Computed values

HSE06 gives alpha-CeC₂ an enthalpy of formation of -0.2 eV/atom. Experiment gives CeC2 (I4/mmm) a formation enthalpy of -97.1 kJ/mol (tetragonal, 298 K). r²SCANh predicts that orthorhombic MnEuO₃ has a unit-cell parameter a of 5.480 Å, a lattice parameter b of 7.639 Å and a c of 5.377 Å. As measured, MnEuO3 (Pnma) has a = 5.866, b = 7.448, c = 5.34 Å (diffraction, on the paper's own axes). B3LYP gives TaTl₃S₄ (space group I4̄3m, cubic) (on the r2SCAN+rVV10 structure) a calculated bandgap of 3.6 eV. Experimentally, it has a band gap of 2.6 eV. vdW-DF3-opt2 gives alpha-CsCl (space group Pm3̄m, cubic) a mean atomic volume of 34 Å3/atom. Experiment gives it a volume of 35.04 Å³/atom (diffraction). PBE predicts that AuI (space group P4₂/ncm, tetragonal) has an enthalpy of formation of -0.1 eV/atom. Measurements on it find a formation enthalpy of 0 eV/atom (298 K). AM05 predicts that MgBaF₄ (space group Cmc2₁, orthorhombic) has a unit-cell parameter a of 4.105 Å, a lattice parameter b of 14.757 Å and a c of 5.866 Å. Experimentally, it has a = 4.127, b = 14.514, c = 5.82 Å (250 K, diffraction, on the paper's own axes). MS2 predicts that defect chalcopyrite In₂HgSe₄ has a mean atomic volume of 29 Å3/atom. Experiment gives it a volume of 28.00 Å³/atom (diffraction). r²SCAN+D4 gives BiBa₆B₃S₁₂ (space group P2₁/c, monoclinic) a unit-cell parameter a of 12.936 Å, a lattice parameter b of 21.168 Å, a c of 8.408 Å and a unit cell parameter beta of 101.66 degrees. rev-vdW-DF2 predicts that Lu₇CsS₁₁ (space group Cmce, orthorhombic) has a calculated Eg^dir of 1.84 eV. PBE0 predicts that cubic NbC has a mean atomic volume of 11 Å3/atom. When NbC (Fm-3m) is measured, the volume is 11.16 Å³/atom (diffraction). PBE+D3 predicts that alpha-Fe₂O₃ (space group R3̄c, rhombohedral) has a unit-cell parameter a of 4.983 Å and a c of 13.782 Å. Experimentally, it has a = 5.025, c = 13.735 Å (hematite, corundum type). r²SCAN+rVV10 gives B2 GaRh a unit-cell parameter a of 2.993 Å. Experimentally, it has a = 3.01 Å (CsCl type). HSE06+D3 gives LaRu4Sb12 (space group Im-3) an enthalpy of formation of -0.6 eV/atom. r²SCAN with spin-orbit coupling, by independent particles and with the shift to HSE06's gap gives BIBO (BiB₃O₆) (on the r2SCAN structure) a clamped-ion dielectric permittivity ε(∞) of 3.33. Experiment gives it an electronic permittivity of 3.3 (monoclinic, single crystal, along c, 300 K, polarized IR reflectivity). HSE06+D3 gives cubic perovskite NiKF₃ a calculated bandgap of 6.2 eV. Experiment gives it a band gap of 6.2 eV (cubic perovskite, approximate value). optB88-vdW gives chalcopyrite CdSiAs₂ (space group I4̄2d, tetragonal) an enthalpy of formation of -0.1 eV/atom. Experimentally, CdSiAs2 (I-42d) has a formation enthalpy of -74.5 kJ/mol. rVV10 gives AlTa₄C₃ (space group P6₃/mmc, hexagonal) a mean atomic volume of 13 Å3/atom. Measurements on it find a volume of 12.64 Å³/atom (293 K, diffraction). mTASK predicts that Ta₂Sn₂O₇ (space group Fd3̄m, cubic) (on the r2SCAN structure) has a calculated Eg^dir of 2.15 eV. RPBE predicts that rock-salt CaS (space group Fm-3m) has a zone-center TO phonon frequency of 199 1/cm. Measurements on it find a zone-centre TO phonon of 229 cm⁻¹. HSE06+D3 gives Tl4PbTe3 (space group I4/mcm) an enthalpy of formation of -0.4 eV/atom. vdW-DF-cx predicts that VCuRb₂S₄ (space group Fddd, orthorhombic) has an enthalpy of formation of -1.1 eV/atom. BEEF-vdW gives InTe (space group Fm-3m) an enthalpy of formation of -0.3 eV/atom. Experiment gives InTe (I4/mcm) a formation enthalpy of -17.2 kcal/mol (298 K). r²SCAN0 gives TbB₄ (space group P4/mbm, tetragonal) a bulk elastic modulus of 192 GPa. In experiments on it, the bulk modulus is 176.1 GPa (powder, 295 K, diamond-cell XRD to 10 GPa). LDA predicts that A-type Pr₂O₃ (remark: 4f levels left out) has a calculated Eg^dir of 3.95 eV. vdW-DF2 gives CuAl2-type Fe₂B an enthalpy of formation of -0.1 eV/atom. Experiment gives Fe2B (I4/mcm) a formation enthalpy of -71.13 kJ/mol (298 K). rev-vdW-DF2 predicts that chalcopyrite CdGeP₂ (space group I4̄2d, tetragonal) has an enthalpy of formation of -0.1 eV/atom. As measured, CdGeP2 (I-42d) has a formation enthalpy of -97.2 kJ/mol. optB86b-vdW predicts that Th3P4-type La₃Se₄ has a sound velocity, longitudinal of 4.11 km s⁻¹, a shear sound velocity of 2.15 km s⁻¹ and a Debye temperature TD of 241 K. Measurements on it find a Debye temperature of 201 K (calorimetric, low-temperature heat capacity). B3LYP gives antifluorite Na₂O a calculated Eg^dir of 3.86 eV. HSE06+D3 gives rhombohedral TiF3 (space group R-3c) a unit-cell parameter a of 5.205 Å and a c of 13.870 Å. In the lab, it shows a = 5.426, c = 13.634 Å (VF3 type). HSEsol predicts that K₂Si₄O₉ (space group P6₃/m, hexagonal) has a unit-cell parameter a of 6.571 Å and a c of 9.494 Å. As measured, it has a = 6.612, c = 9.51 Å (high-pressure phase K2SiSi3O9). B3LYP gives Nb₃Se₅Cl₇ (space group P2₁/m, monoclinic) (remark: it relaxed far from the starting structure) a calculated bandgap of 2.8 eV. Measurements on Nb3Se5Cl7 (P21/m) find a band gap of 1.49 eV (monoclinic, 300 K). B3LYP gives L12-ordered Pt₃Co a mean atomic volume of 15 Å3/atom. Measurements on it find a volume of 14.06 Å³/atom (diffraction).